First-principles data

revPBE run on alpha-KHF2 (I4/mcm) finished: NAC-corrected ω_max at Γ = 1644 cm⁻¹
r2SCAN0 run on cubic aluminium arsenide, based on the r2SCAN crystal structure finished: computed band gap = 2.95 eV [experiment: band gap = 2.17 eV (298 K)]
DFT (r2SCAN) run on Pt5Se4 (P21/c) finished: mean atomic volume = 18.8 Å3/atom [experiment: volume = 18.35 Å³/atom (diffraction)]
LAK run on Ba₂V₄Te₃O₁₈ (C2/c, No. 15), based on the r2SCAN crystal structure finished: computed band gap = 3.30 eV
DFT (PBEsol) run on CsBi₄Te₆ (caesium bismuth telluride) (C2/m, No. 12) finished: formation energy per atom = -0.36 eV per atom
RPBE run on layered perovskite lanthanum dititanate (P2₁, No. 4) finished: electronic contribution to the dielectric constant = 5.28
optB88-vdW run on LaOBr (lanthanum oxide bromide) (P4/nmm, No. 129) finished: computed band gap = 3.65 eV [experiment: optical gap = 5.35 eV (powder, diffuse reflectance edge)]
DFT (r2SCAN) run on GdAg₂ (I4/mmm, No. 139) finished: mean atomic volume = 21.8 Å3/atom [experiment: volume = 21.84 Å³/atom (diffraction)]
rev-vdW-DF2 run on Ni₃Sn₄ (C2/m, No. 12) finished: bulk modulus B_0 = 103 GPa
PBE+D3 run on corundum (aluminium oxide) (remark: of the electrons alone, at long wavelengths) finished: optical index n = 1.80, birefringence = 0.00965 [experiment: refractive index = 1.768 (sapphire, single crystal, at 589.29 nm, 298 K), size of the birefringence = 0.008 (corundum, ruby and sapphire varieties)]
revPBE run on Ba₂Cu₃O₄Cl₂ (I4/mmm, No. 139) finished: spin magnetic moment μ_S on the copper atom = 0.43 μB [experiment: ordered moment = 0.61 μB (for Cu, 5 K, neutron powder diffraction)]
RPBE run on TlCuSe2 (I-42d) finished: mean atomic volume = 27.9 Å3/atom [experiment: volume = 24.81 Å³/atom (diffraction)]
r2SCAN+D3 run on hexagonal Laves phase LaOs₂ finished: formation energy per atom = -0.06 eV per atom
BEEF-vdW, Reuss's bound, as under hydrostatic pressure run on brucite MDH finished: bulk modulus B_0 = 19 GPa [experiment: bulk modulus = 39.6 GPa (brucite)]
PBE0 run on C15 TaCo2 (Fd-3m) (remark: in its own antiferromagnetic order) finished: magnetic moment per atom = 0.00 μ_B/atom
optB88-vdW run on alpha-elemental chromium finished: aggregate shear modulus = 124 GPa, aggregate Young's modulus = 308 GPa, polycrystalline Poisson's ratio ν = 0.242, C11 = 451 GPa, C12 = 72.5 GPa, C13 = 72.5 GPa [experiment: shear modulus = 115 GPa (293 K, isotropic aggregate), Young's modulus = 289 GPa (293 K), Poisson's ratio = 0.21 (293 K), C11 = 350 GPa (bcc), C12 = 67.8 GPa (bcc, single crystal, 298 K, adiabatic)]
DFT (PBEsol) run on antifluorite disodium telluride finished: mean atomic volume = 31.7 Å3/atom [experiment: volume = 32.42 Å³/atom (diffraction)]
AM05 run on orthorhombic potassium cyanide (Pmmn, No. 59) finished: aggregate shear modulus = 5.15 GPa, aggregate Young's modulus = 13.8 GPa, polycrystalline Poisson's ratio ν = 0.337
B3LYP run on jacobsite (manganous ferrite) finished: magnetic moment per atom = 0.71 μ_B/atom [experiment: saturation moment per atom = 0.657 μB (spinel, approximate)]
r2SCAN0 run on Ba2CoWO6 (Fm-3m) finished: mean atomic volume = 13.2 Å3/atom [experiment: volume = 13.33 Å³/atom (diffraction)]
MS2 run on WAl₄ (Cm, No. 8) finished: lattice parameter along the a axis = 5.234 Å, lattice parameter b = 17.684 Å, lattice constant c = 5.203 Å, β = 100.09 °
DFT (PBEsol) run on GdRh₂Si₂ (I4/mmm, No. 139) finished: longitudinal wave velocity v_l = 5.84 km/s, transverse speed of sound = 3.36 km/s, Debye temperature = 438 K
optB86b-vdW run on γ-CuI (F-43m) finished: longitudinal wave velocity v_l = 3.29 km/s, transverse speed of sound = 1.56 km/s, Debye temperature = 171 K [experiment: longitudinal speed of sound = 2.797 km/s (zincblende, single crystal, 300 K, Hill average of single-crystal constants, ultrasonic pulse), Debye temperature = 181 K (zincblende)]
DFT (PBE) run on Tl₂SnS₃ (C2/m, No. 12) finished: formation energy per atom = -0.40 eV per atom